Computed values

GGA-PBEsol predicts that L12 lanthanum tristannide has a crystallographic density Dx of 7.748 g/cm³, an average nearest-neighbor distance of 3.347 Å, an a-axis lattice constant of 4.734 Å and a mean bond length between the La site and its 12 nearest neighbours of 3.347 Å. Experiment gives it a = 4.778 Å (polycrystal, powder X-ray diffraction). PET-MAD-S 1.6+D3(BJ) (machine-learned potential) predicts that Cd2Al2Se3Te2 (P-3m1) (+3% biaxial strain in the (0001) plane, other dimensions held) has a strain energy of 15.64 meV/atom and an average in-plane normal stress (+ tensile, − compressive) of 2.921 GPa. DFT-LDA gives Si4H8N2S2 (C2/c) (-3% biaxial strain in the (100) plane, other dimensions held) a conduction-band effective mass of 1.00 m0. mBEEF gives intermetallic TiRuCoCu (Pmmm) (remark: doubtful: it includes the strain energy of another functional's geometry) a ΔEf of -0.30 eV atom⁻¹. HSE gives intermetallic Hf2VPt (P4/mmm) a computed band-gap energy of 0.00 eV. HSE predicts that delafossite copper gallium oxide (-0.75% uniaxial strain along [11-20]) has a computed band-gap energy of 2.43 eV. In experiments on unstrained CuGaO2 (R-3m), the band gap is 2.55 eV (powder, optical absorption). GGA-PBEsol gives intermetallic Sc6Cu4AlIn (Cmmm) (remark: doubtful: it relaxed to a cell whose proportions differ from the given one's by over 8%) an electronic DOS in a window of about ±0.4 eV centered on the Fermi energy of 0.818 states/eV per atom and an energy difference ΔE with respect to the I4/mmm ordered configuration of -1.311 meV/atom. r²SCAN gives Ga5N4P (I-4m2) an electronic DOS in a window of about ±0.2 eV centered on the Fermi energy of 0.035 states/eV per atom.